CuAlBr4 (P-42c): calculated and measured properties

Band gap
- calculated, DD-r2SCANH with spin-orbit coupling: 5.32 eV
- calculated, HSE: 3.99 eV
- calculated, HSE06+D3: 4.04 eV
- calculated, r²SCAN: 2.69 eV
- calculated, rev-vdW-DF2: 2.13 eV
- calculated, r2SCAN+rVV10: 2.71 eV
- calculated, r2SCAN+D4: 2.74 eV
- expt.: 4.39 eV (optical gap, powder, diffuse reflectance onset)

Volume
- calculated, r²SCAN: 29.33 Å³/atom
- calculated, rev-vdW-DF2: 28.36 Å³/atom
- calculated, r2SCAN+D4: 28.33 Å³/atom
- calculated, HSE06+D3: 27.54 Å³/atom
- calculated, r2SCAN+rVV10: 27.8 Å³/atom
- expt.: 29.04 Å³/atom (293 K, diffraction)

Lattice constant c
- calculated, r²SCAN: 10.55 Å
- expt.: 10.605 Å (single crystal, single-crystal X-ray diffraction)

Lattice constant a
- calculated, r²SCAN: 5.768 Å
- expt.: 5.732 Å (single crystal, single-crystal X-ray diffraction)